Calculated properties

Calculations on a neutral Mg monovacancy (next to 4 Se) in Mg2Cd2Se3Te in P3m1, trigonal (32-atom cell) with LDA (remark: doubtful: the moment doesn't fit the electron count, so bands are partly filled on this k-mesh) yield a computed widest gap in the density of states around EF of 0.809 eV and a computed energy gap between occupied and unoccupied states of 0.000 eV.

In experiments on undoped TiO2 (phase not stated), the band gap is 2.9 eV. Calculations on an Yb-on-Ti substitution in TiO2 in Fd-3m, cubic (12.5% Yb) with PBE yield a computed widest gap in the density of states around EF of 3.156 eV and a computed energy gap between occupied and unoccupied states of 0.000 eV.

When undoped CdGa2Se4 (I-4) is measured, the band gap is 2.43 eV. With PBEsol, we obtain for a neutral Cd monovacancy in defect chalcopyrite CdGa2Se4 in I-4, tetragonal (35-atom cell) (remark: doubtful: the moment doesn't fit the electron count, so bands are partly filled on this k-mesh) a computed widest gap in the density of states around EF of 1.186 eV and a computed energy gap between occupied and unoccupied states of 0.000 eV.

Calculations on a neutral O vacancy in BiAsO4 in I41/a (24-atom cell) with WC yield a computed widest gap in the density of states around EF of 2.569 eV and a computed energy gap between occupied and unoccupied states of 2.569 eV.

Calculations on Mg5ZnO6 in P2/m, monoclinic with HSE06@PBE yield a computed widest gap in the density of states around EF of 5.258 eV and a computed energy gap between occupied and unoccupied states of 5.258 eV.

Experiment gives MgCr2O4 (Fd-3m) a band gap of 3.47 eV (nanostructure, UV-vis absorbance). With PBE, we obtain for MgCr2O4 in I4_1/amd, tetragonal a computed widest gap in the density of states around EF of 1.513 eV and a computed energy gap between occupied and unoccupied states of 1.513 eV.

Experiment gives undoped AgI (P63mc) a band gap of 2.8 eV. Calculations on Br substituting for I in β-AgI in P63mc (1 in 18) with HSE06@PBE yield a computed widest gap in the density of states around EF of 2.476 eV and a computed energy gap between occupied and unoccupied states of 2.476 eV.

Calculations on a neutral Al vacancy (site 2 of 5) in Al5P2As3 in Cm (30-atom cell) with PBE yield a computed widest gap in the density of states around EF of 1.120 eV and a computed energy gap between occupied and unoccupied states of 0.000 eV.

With HSE06@PBE, we obtain for a neutral Se antisite on the S site in Ga4TeSe2S in P3m1, trigonal (32-atom cell) a computed widest gap in the density of states around EF of 1.262 eV and a computed energy gap between occupied and unoccupied states of 1.262 eV.

When undoped Zn2NCl (Pna21) is measured, the band gap is 3.21 eV. Calculations on a C-on-N substitution in Zn2NCl in P3m1, trigonal (under +2% of biaxial strain in the (0001) plane (on the ordered crystal's own axes), 25% C) with r2SCAN+D4 yield a computed widest gap in the density of states around EF of 0.303 eV and a computed energy gap between occupied and unoccupied states of 0.000 eV.

Calculations on Ge3Si in P-6m2 with r²SCAN yield a computed widest gap in the density of states around EF of 0.380 eV and a computed energy gap between occupied and unoccupied states of 0.380 eV.

Measurements on Cs2PtBr6 (Fm-3m) find an optical gap of 1.88 eV (powder). Calculations on vacancy-ordered double perovskite Cs2PtBr6 in Fm-3m with SCAN yield a computed widest gap in the density of states around EF of 1.665 eV and a computed energy gap between occupied and unoccupied states of 1.665 eV.

With HSE06, we obtain for a N-on-O substitution in HCdOCl in P6_3mc, hexagonal (1 in 8) a computed widest gap in the density of states around EF of 2.556 eV, a computed energy gap between occupied and unoccupied states of 0.000 eV, a total spin magnetic moment of the cell of 1 Bohr magnetons and a maximum site-projected spin moment of 0.543 Bohr magnetons.

With r2SCAN+rVV10, we obtain for Ga2S2Te in I4_1md, tetragonal a computed widest gap in the density of states around EF of 2.454 eV and a computed energy gap between occupied and unoccupied states of 2.454 eV.

Calculations on an As-on-Si substitution (site 2 of 7) in GeSi11 in Pmm2, orthorhombic (1 in 22) with rSCAN yield a computed widest gap in the density of states around EF of 0.586 eV and a computed energy gap between occupied and unoccupied states of 0.000 eV.

Measurements on MoSe2 (P63/mmc) find a band gap of 1.06 eV (single crystal, indirect, photocurrent spectroscopy). Calculations on 2H-MoSe2 in P63/mmc with TPSS yield a computed widest gap in the density of states around EF of 0.836 eV and a computed energy gap between occupied and unoccupied states of 0.836 eV.

With PBEsol, we obtain for a Se-on-I substitution (next to 2 Au and 1 Li) in NaLiAu2I2Br4 in P1, triclinic (16.7% Se) a computed widest gap in the density of states around EF of 0.977 eV and a computed energy gap between occupied and unoccupied states of 0.000 eV.

When Al0.5Ga1.5O3 (alloy, monoclinic beta, C2/m) is measured, the band gap is 5.15 eV (film, XPS energy loss onset). With PW91, we obtain for a neutral O self-interstitial in Ga3AlO6 in R3, rhombohedral (40-atom cell) a computed widest gap in the density of states around EF of 2.851 eV and a computed energy gap between occupied and unoccupied states of 2.851 eV.

With PBE, we obtain for a neutral Si interstitial in ScInSi2O7 in C2 (33-atom cell) a computed widest gap in the density of states around EF of 1.895 eV and a computed energy gap between occupied and unoccupied states of 1.895 eV.

Calculations on a Sr-on-Na substitution in NaScO2 in R-3m, rhombohedral (under +4.5% of biaxial strain in the (0001) plane, 1 in 7) with PBE yield a computed widest gap in the density of states around EF of 3.937 eV and a computed energy gap between occupied and unoccupied states of 0.000 eV.

When undoped AlAs (cubic, F-43m) is measured, the band gap is 2.16 eV (indirect). With HSE06@PBE, we obtain for a neutral As antisite on the Al site in zinc-blende AlAs in F-43m, cubic (32-atom cell) a computed widest gap in the density of states around EF of 0.765 eV and a computed energy gap between occupied and unoccupied states of 0.765 eV.

Calculations on a Mo-on-Nb substitution in KNbF6 in P4_2/mcm, tetragonal (1 in 4) with HSE06@PBE yield a computed widest gap in the density of states around EF of 4.286 eV, a computed energy gap between occupied and unoccupied states of 2.216 eV, a total spin magnetic moment of the cell of 1 Bohr magnetons and a maximum site-projected spin moment of 0.819 Bohr magnetons.

As measured, undoped ZrO2 (phase not stated) has a band gap of 5.8 eV. With PBE, we obtain for a neutral Zr monovacancy in ZrO2 in Pca2_1, orthorhombic (24-atom cell) (remark: doubtful: the moment doesn't fit the electron count, so bands are partly filled on this k-mesh) a computed widest gap in the density of states around EF of 3.545 eV and a computed energy gap between occupied and unoccupied states of 0.000 eV.

Calculations on a neutral In antisite on the Sc site (site 1 of 2) in Sc3InN4 in I4/mmm, tetragonal (40-atom cell) with r2SCAN+SOC yield a computed widest gap in the density of states around EF of 1.271 eV and a computed energy gap between occupied and unoccupied states of 1.271 eV.

In experiments on undoped KCl (rock salt, Fm-3m), the band gap is 8.7 eV (mostly low-temperature values). With PBE0, we obtain for a S-on-Cl substitution in KCl in Immm, orthorhombic (under -1% of biaxial strain in the (110) plane, 1 in 16) a computed widest gap in the density of states around EF of 3.263 eV, a computed energy gap between occupied and unoccupied states of 2.830 eV, a total spin magnetic moment of the cell of 1 Bohr magnetons and a maximum site-projected spin moment of 0.512 Bohr magnetons.

As measured, Rb2SnCl6 (Fm-3m) has an optical gap of 4.42 eV (powder, diffuse reflectance). With HSE06@PBE, we obtain for vacancy-ordered double perovskite Rb2SnCl6 in Fm-3m a computed widest gap in the density of states around EF of 3.897 eV and a computed energy gap between occupied and unoccupied states of 3.897 eV.

Calculations on an As-on-Se substitution in WMoS3Se in P3m1, trigonal (1 in 4) with HSEsol yield a computed widest gap in the density of states around EF of 1.010 eV and a computed energy gap between occupied and unoccupied states of 0.000 eV.

Measurements on Al0.5In0.5N (alloy, wurtzite, P63mc) find an optical gap of 2.56 eV (film, sputtered on sapphire, degenerate n-type 10^20-10^21 cm-3, Burstein-Moss shifted). With LAK, we obtain for AlInN2 in R3m, rhombohedral a computed widest gap in the density of states around EF of 1.584 eV and a computed energy gap between occupied and unoccupied states of 1.584 eV.

Calculations on a Li-on-Zn substitution (site 1 of 2) in CdZn2Se3 in P6_3mc, hexagonal (1 in 12) with PBEsol yield a computed widest gap in the density of states around EF of 0.868 eV and a computed energy gap between occupied and unoccupied states of 0.000 eV.

With mBJ, we obtain for ScBi2FeO6 in R3, rhombohedral (remark: not the ground state) a computed widest gap in the density of states around EF of 2.407 eV and a computed energy gap between occupied and unoccupied states of 2.407 eV.

Experimentally, undoped SiC (4H, P63mc) has a band gap of 3.2 eV (298 K). Calculations on a P-on-Si substitution (site 1 of 2) in 4H-SiC (under +1% of biaxial strain in the (0001) plane, 1 in 16) with PBEsol yield a computed widest gap in the density of states around EF of 1.881 eV and a computed energy gap between occupied and unoccupied states of 0.000 eV.

Calculations on a neutral Al monovacancy (site 1 of 2) in Al2BAs3 in P3m1, trigonal (24-atom cell) with HSE06 yield a computed widest gap in the density of states around EF of 0.424 eV and a computed energy gap between occupied and unoccupied states of 0.000 eV.